Q: What does SevenNet-l3i5 (machine-learned potential) give for MoW<sub>2</sub>GeSi<sub>5</sub> (space group Cm) (uniaxial strain ∥ [010]: -3%, transverse dimensions constant)?
A: The ΔE vs. the undeformed cell is 15.43 meV per atom and the σ<sub>uniaxial</sub> (tensile > 0) is -12.22 GPa.

Q: What does DFT-PBE give for AlScIn<sub>2</sub>O<sub>6</sub> (space group Cm) (ε_[100] = -1%, uniaxial)?
A: The ΔE vs. the undeformed cell is 0.323 meV per atom and the σ<sub>uniaxial</sub> (tensile > 0) is -0.793 GPa.

Task: estimate the DFT-PBEsol result for TiTaN2 (space group P-6m2) (at 2 GPa).
Answer: unit cell dimension a 2.931 Å, cell length c 5.301 Å, crystallographic density D<sub>x</sub> 10.81 g/cm3, average nearest-neighbour interatomic distance 2.143 Å and average of the 6 shortest interatomic distances from the Ti site 2.137 Å

Task: estimate the DFT (LDA) result for NiPtCoFe<sub>3</sub> (space group P4mm).
Answer: formation energy from the elements 0.06 eV/atom

Task: estimate the WC result for TiHfSi<sub>2</sub>O<sub>8</sub> (space group I-4m2).
Answer: formation energy from the elements -3.16 eV/atom

Q: What does DFT (LDA) give for TaReSe3Te (space group P3m1) (at 6 GPa)?
A: The density of states within about 0.2 eV of the Fermi energy is 0.874 states/eV per atom.

Experiment gives unstrained LiKTe (P4/nmm) a volume of 30.12 Å³/atom (diffraction).
Task: estimate the DFT-PBEsol result for LiKTe (space group P4/nmm) (-1.5% biaxial strain parallel to (001)).
Answer: mean atomic volume 28.6 A^3/atom

Q: What does DFT (LDA) give for W2SSeTe2 (space group P3m1, trigonal) (remark: doubtful: it includes the strain energy of another functional's geometry)?
A: The formation energy from the elements is -0.40 eV/atom.